Computed values

Q: What does DFT-LDA give for a slab cut parallel to the (110) plane of Sc3GaO (film thickness ~13 Å, plane indexed on the ordered lattice, Bi replacing the outermost Sc atoms)?
A: The theoretical bandgap is 0.0 eV.

Task: estimate the hybrid DFT (HSE06) result for the (010) face of orthorhombic Y4ZnGa3 [Imm2, orthorhombic] (8.6 Å thick film).
Answer: theoretical bandgap 0.0 eV

Task: estimate the vdW-DF2 result for the (11-20) face of trigonal GaSiO3 [P-31m, trigonal] (9.4 Å thick film).
Answer: electron affinity (EA) 4.4 eV

Task: estimate the DFT (r2SCAN) result for a neutral Ti vacancy in a sheet of ZrTi2Se6 (27-atom cell) (remark: doubtful).
Answer: electron affinity (EA) 5.2 eV

Task: estimate the r²SCAN+D4 result for hexagonal BaMg6Ag4 [P-6m2, hexagonal].
Answer: average DOS within approximately ±0.4 eV of the Fermi level 0.516 states/eV per atom

Q: What does r²SCAN+rVV10 give for monoclinic RhSnTe [P21/c, monoclinic] (remark: doubtful: the gap is so narrow that the bands may be inverted)?
A: The direction-averaged hole mass mh (harmonic mean) is 0.250 mₑ.

Q: What does r²SCAN0 give for a neutral Cu interstitial defect (Cu_i) in rhombohedral SrNi2TeO6 [R3, rhombohedral] (40-atom supercell) (remark: doubtful)?
A: The theoretical widest band gap in the vicinity of the Fermi level is 2.227 eV.

Q: What does DFT-LDA give for tetragonal Ag2HgI4 [I-42m, tetragonal]?
A: The theoretical bandgap is 1.1 eV.
Experimentally, Ag2HgI4 (I-4) has a band gap of 2.45 eV (nanostructure, diffuse reflectance).

Q: What does DFT (r2SCAN) give for monoclinic GdRuO4 [P21/c, monoclinic] (remark: not the ground state; doubtful: it includes the strain energy of another functional's geometry)?
A: The enthalpy of formation is -2.2 eV per atom.

Task: estimate the hybrid DFT (HSE06) result for the (010) face of monoclinic Bi3PS3 [P21/m, monoclinic] (10.2 Å thick film) (remark: doubtful: it includes the strain energy of another functional's geometry).
Answer: surface energy 0.5 J/m2

Task: estimate the PET-OMat-S (machine-learned potential) result for tetragonal RuCo2Ga4 [I4/mmm, tetragonal].
Answer: average volume per atom 14 Å3/atom

Q: What does PBEsol+DMFT give for tetragonal HfZr2CrN4 [I-4m2, tetragonal]?
A: The largest long-lived d-shell local moment in the paramagnetic state is 3.073 μB and the max. d-shell μ_inst is 3.316 μB.

Task: estimate the HSEsol result for monoclinic Sb2SSeTe [Pm, monoclinic].
Answer: theoretical bandgap 0.4 eV

Task: estimate the hybrid DFT (HSE06) result for monoclinic V2WSi3Ge3 [C2, monoclinic].
Answer: average volume per atom 14 Å3/atom

Q: What does vdW-DF give for a neutral Se vacancy (site 2 of 2) in PdNi3Se6 [R3] (30-atom cell, from the pure elements) (remark: doubtful: it includes the strain energy of another functional's geometry)?
A: The E_f is 0.4 eV.

Q: What does DFT (r2SCAN) give for the (110) surface of TiPtAu [I4mm] (11.8 Å film)?
A: The average DOS within approximately ±0.2 eV of the Fermi level is 0.517 states/eV per atom.

Task: estimate the hybrid DFT (HSE06) result for tetragonal MgLa4Zn [P4/mmm, tetragonal].
Answer: average DOS within approximately ±0.4 eV of the Fermi level 0.959 states/eV per atom

Q: What does hybrid DFT (HSE06) give for S replacing O (SO) (2-fold site) in monoclinic In2Ti2O7 [C2/m, monoclinic] (substituted fraction x = 1/21)?
A: The theoretical widest band gap in the vicinity of the Fermi level is 3.696 eV and the theoretical occupied-unoccupied gap is 3.696 eV.

Task: estimate the DFT (PBEsol) result for the (110) face of monoclinic Y8C4Bi [C2/m, monoclinic] (3.5 Å thick film).
Answer: surface energy 1.1 J/m2

Task: estimate the hybrid DFT (HSE06) result for a neutral Ni vacancy (site 1 of 2) in D022 MoNi3 [I4/mmm] (36-atom cell, Mo-rich) (remark: doubtful: it includes the strain energy of another functional's geometry).
Answer: E_f 1.8 eV

Q: What does DFT (r2SCAN) give for Co replacing Ta (Co_Ta) in trirutile Ta2VO6 (substituted fraction x = 1/8) (remark: not the ground state)?
A: The total spin moment per cell is 12 μB and the highest spin magnetic moment among all atomic sites is 2.618 μB.

Q: What does HISS give for the (100) face of orthorhombic In3AsSSe2 [Pmn21, orthorhombic] (4.1 Å thick film)?
A: The theoretical bandgap is 3.1 eV.

Task: estimate the DFT (PBEsol) result for trigonal ScAgSe2 [P-3m1, trigonal].
Answer: theoretical minimum direct energy gap 0.962 eV

Task: estimate the r²SCAN+SOC result for a neutral vacant Ga site (VGa) (next to 8 Ga, 2 Hf and 2 Sc) in tetragonal ScHfGa6 [P4/mmm, tetragonal] (32-atom supercell, referenced to the pure elements) (remark: doubtful: it includes the strain energy of another functional's geometry).
Answer: E_f 0.4 eV